PBEsol gives Cs2TcF6 [P-3m1] a cell volume per atom of 18.5 Å3/atom. Experiment gives it a volume of 18.66 Å³/atom (200 K, diffraction).